Crystal	Symmetry	System	Functional	Remark	Result	measured
ordered Ta$_{0.5}$Nb$_{0.5}$Co$_3$	P4/mmm, tetragonal	uniaxially strained by -2% along [100]	DFT (LDA)	-	density of states within about 0.2 eV of the Fermi energy 0.995 states/eV per atom; strain-induced change in total energy 3.484 meV/atom; stress along the uniaxial loading direction (positive for tension) -5.354 GPa	-
zinc (Zn)	R$\bar{3}$m, rhombohedral	-	r²SCAN+D3(BJ)	-	density of states within about 0.2 eV of the Fermi energy 0.243 states/eV per atom; Fermi-surface average of v$_F$ 14.31 10⁵ m/s	-
Cu$_2$NiSn	Pmmn, orthorhombic	under biaxial strain of +3% in the (001) plane	DFT-PBEsol	-	density of states within about 0.2 eV of the Fermi energy 0.432 states/eV per atom; strain-induced change in total energy 14.54 meV/atom; ⟨σ$_∥$⟩ (tension positive) 5.398 GPa	-
KRbCo$_2$F$_6$	Fm$\bar{3}$m, cubic	-	DFT-PBEsol	-	density of states within about 0.2 eV of the Fermi energy 1.534 states/eV per atom; maximum site-projected spin moment 2.533 μ_B	-
NbW	Cmmm	-	DFT-PBE	-	density of states within about 0.2 eV of the Fermi energy 0.616 states/eV per atom; Fermi-surface average of v$_F$ 7.571 10⁵ m/s	-
Ge$_3$S$_5$Te	-	2D sheet, fixed Hf$_3$S$_5$Te cell	PBE+SOC	-	density of states within about 0.2 eV of the Fermi energy 0.239 states/eV per atom	-
CaAl$_2$Si$_2$	P$\bar{3}$m1, trigonal	-	DFT (r2SCAN)	-	density of states within about 0.2 eV of the Fermi energy 0.089 states/eV per atom	-
Ni2Ge	P63/mmc	at 6 GPa	TPSS	-	density of states within about 0.2 eV of the Fermi energy 0.585 states/eV per atom	-
titanium carbide (TiC)	P6$_3$/mmc, hexagonal	-	DFT-PBEsol	-	density of states within about 0.2 eV of the Fermi energy 0.117 states/eV per atom; VRH shear modulus G 80.47 GPa; Young's modulus (Voigt–Reuss–Hill average) 213.8 GPa; elastic modulus C$_{11}$ 268.3 GPa; elastic modulus C$_{12}$ 218.2 GPa; elastic modulus C$_{13}$ 90.86 GPa	TiC (Fm-3m): Young's modulus 430 GPa (whisker); TiC (cubic, Fm-3m): shear modulus 182 GPa (293 K, polycrystal average from single-crystal data)
beta-strontium disilicide	-	+3% biaxial strain in (110), no Poisson relaxation	RPBE	-	density of states within about 0.2 eV of the Fermi energy 0.355 states/eV per atom; strain-induced change in total energy 16.35 meV/atom; ⟨σ$_∥$⟩ (tension positive) 3.331 GPa	-
HgSiBi$_2$	P3m1, trigonal	4.5 GPa	DFT-PBE	-	density of states within about 0.2 eV of the Fermi energy 0.495 states/eV per atom; Fermi-surface average of v$_F$ 5.023 10⁵ m/s	-
high-temperature hexagonal cesium copper trichloride	-	3 GPa	DFT (LDA)	doubtful: the smearing may have much effect on the result	density of states within about 0.2 eV of the Fermi energy 0.851 states/eV per atom; spin polarization ratio near the Fermi energy -57.34 %; maximum site-projected spin moment 0.407 μ_B	CsCuCl3 (P6122): ordered moment 0.58 μB (for Cu, at 4.2 K, by neutron diffraction, on a single crystal)